Mg2Si (Fm-3m): calculated and measured properties

Band gap. In the lab it is 0.77 eV (cubic). Calculations give 0.16 eV with DFT-LDA, 0.44 eV with DFT (r2SCAN), 0.72 eV with HISS, 0.37 eV with BLYP, 0.64 eV with GW (G0W0@LDA), 0.55 eV with GW (G0W0@PBEsol), 0.57 eV with hybrid DFT (HSE06), 0.57 eV with GW (G0W0@PBE), 0.08 eV with revTPSS, 0.21 eV with DFT (PBE), 0.77 eV with GW (G0W0@r2SCAN), 0.11 eV with DFT (PBEsol), 0.61 eV with GW (G0W0@HSE06) and 0.58 eV with mBJ.

Melting point. Experiment gives 1102 °C, or 1375 K (congruent, thermal analysis), 1085 °C, or 1358 K (antifluorite) and 1100 °C, or 1373 K. Calculations give 1411 K with DFT (r2SCAN).

Grüneisen parameter at 300 K. Experiment gives 1.17 (polycrystal, 295 K, macroscopic value from thermal expansion and calorimetry) and 1.32 (high-temperature value, thermal expansion). Calculations give 1.34 with DFT (r2SCAN), 1.34 with first-order quasi-harmonic phonons in HSE06 (with r2SCAN's k-mesh correction), 1.34 with r2SCAN, quasi-harmonic to first order, 1.34 with PBEsol, quasi-harmonic to first order, 1.42 with PET-OMAD, quasi-harmonic to first order (on a structure that the potential relaxed and DFT didn't), by a learned potential, 1.346 with DFT (PBEsol), 1.341 with DFT-LDA, 1.368 with DFT (PBE) and 1.18 with PET-OMAD-S (machine-learned potential).